Simulation summary

Within PBE linear response, Fe$_3$Co$_3$Si$_2$ (space group P$\bar{4}$m2, no. 115) (transition: Curie) is found to have a Weiss temperature from linear-response exchange parameters of 1316 K, a magnon bandwidth from linear-response theory of 899 meV and a spin wave stiffness coefficient calculated by the linear-response method of 501 meV Å².
Hf$_2$SnO$_6$ (space group P2$_1$/c, no. 14) was studied in r2SCANh, where its theoretical direct band gap equals 4.97 eV and its crystal density equals 9.11 g/cm³.
FeCrO$_3$ (space group R3c, no. 161) (transition: Néel) was studied in r2SCAN+U fit to orders, where its MFA antiferromagnetic transition temperature T_N by energy-mapping analysis equals 622 K and its Weiss constant from a fit to ordered spin states equals -778 K.
CdGaAlTe4 (space group I-4) was studied in r2SCAN with spin-orbit coupling, where its Δ$_{SO}$ (r2SCAN+SOC) equals 0.820 eV, its spin splitting at the top of the valence band with the r2SCAN meta-GGA equals 0.000 meV, its r2SCAN Rashba coefficient α$_R$ at the valence band maximum equals 0.08 eV Å, its spin splitting at the bottom of the conduction band with the r2SCAN meta-GGA equals 0.000 meV and its Rashba coupling strength α$_R$ at the bottom of the conduction band in r2SCAN equals 0.04 eV Å.
ordered Cs$_{0.5}$K$_{0.5}$H (space group P6$_3$/mmc, no. 194) (start: HSE06) was studied in GW (G₀W₀@HSE06), where its theoretical bandgap energy equals 5.29 eV.
CsNa(ClO4)2 (space group R3m) was studied in HSE06 hybrid DFT, where its theoretical bandgap energy equals 7.48 eV.
Within r2SCAN meta-GGA, Li$_3$Ti$_4$O$_9$ (space group Cm, no. 8) (remark: the magnetic order is undecided) is found to have a maximum on-site magnetic moment of 0.25 μ_B, a μ$_{0M}$ of 0.07 T, an absolute DOS spin polarization at E$_F$ of 97 % and an energy of the lowest non-ferromagnetic order relative to the ferromagnetic state of 3 meV per magnetic atom.
Within PBE+U, CsVF3 (space group P63/mmc) is found to have a theoretical bandgap energy of 2.69 eV.
Within r2SCAN+rVV10, PbLuCuS3 (space group Cmcm) is found to have a cell volume per atom of 20.6 Å3/atom.
Within r2SCAN meta-GGA, Co$_6$NiRh (space group Fm$\bar{3}$m, no. 225) is found to have a cell volume per atom of 11.3 Å3/atom.
Within r2SCAN meta-GGA, Hg$_2$PdPtTe$_4$ (space group P$\bar{3}$m1, no. 164) is found to have a modulus of elasticity in shear of 10 GPa and a modulus of elasticity of 28 GPa.
CrTi(BO3)2 (space group R-3) was studied in r2SCAN+U, where its crystal density equals 3.98 g/cm³.
KPb$_2$Br$_5$ (space group I4/mcm, no. 140) was studied in HSE06 hybrid DFT, where its theoretical direct band gap equals 3.85 eV. Measurements on KPb2Br5 (monoclinic, P21/c) find an optical gap of 3.46 eV (optical absorption edge).
K$_2$MgSc$_2$S$_5$ (space group R3m, no. 160) (start: r²SCAN) was studied in G₀W₀@r2SCAN, where its smallest direct quasiparticle gap from G0W0 on top of r2SCAN equals 3.64 eV and its r2SCAN-based G0W0 direct–fundamental gap difference equals 0.68 eV.
Within r2SCAN+rVV10, SrLaNI$_2$ (space group C2/m, no. 12) is found to have an E$_{form}$ of -1.76 eV per atom.
O (space group C2/m, no. 12) was studied in r2SCAN+D4, where its crystal density equals 2.28 g/cm³ and its energy above the convex hull of competing phases equals 166 meV per atom. As measured, O2 (solid, Pm-3n) has a density of 1.359 g/cm³ (solid at melting point).
Co$_2$NiPd (space group P4/nmm, no. 129) was studied in r2SCAN meta-GGA, where its theoretical bandgap energy equals 0.00 eV.
PtBr2 (space group P21/c) was studied in r2SCAN+rVV10, where its crystal density equals 7.71 g/cm³, its energy above the convex hull of competing phases equals 34 meV per atom and its cohesive energy E$_c$ equals 3.29 eV per atom. In experiments on PtBr2 (phase not stated), the density is 6.652 g/cm³ and the cohesive energy is 2.96 eV per atom (heats of formation).
Hf3Al4C6 (space group R-3m) was studied in r2SCAN meta-GGA, where its E$_{form}$ equals -0.61 eV per atom.
Within r2SCAN+rVV10, Lu$_3$SeSF$_5$ (space group R3m, no. 160) is found to have a cell volume per atom of 14.2 Å3/atom.
Within HSE06 hybrid DFT, AuGaI$_4$ (space group I$\bar{4}$, no. 82) is found to have a theoretical bandgap energy of 2.97 eV.
Within r2SCAN+rVV10, SmOCl (space group P4/nmm, no. 129) is found to have an E$_{form}$ of -3.51 eV per atom. In experiments on it, the formation enthalpy is -1000.4 kJ/mol (tetragonal, 298 K).
Cu$_3$PS$_4$ (space group P$\bar{4}$3m, no. 215) was studied in r2SCANh, where its E$_{form}$ equals -0.22 eV per atom.
TbCrO$_4$ (space group P2$_1$/c, no. 14) was studied in r2SCAN+U, where its cell volume per atom equals 12.3 Å3/atom. Measurements on TbCrO4 (I41/amd) find a volume of 13.44 Å³/atom (diffraction).